{"formula": "CdTe (cadmium telluride)", "case": "(1 1 0) facet, 4.7 Å slab", "xc": "revPBE", "ionization energy [eV]": 5.33, "measured": "ionisation energy = 5.8 eV ((110) face)"}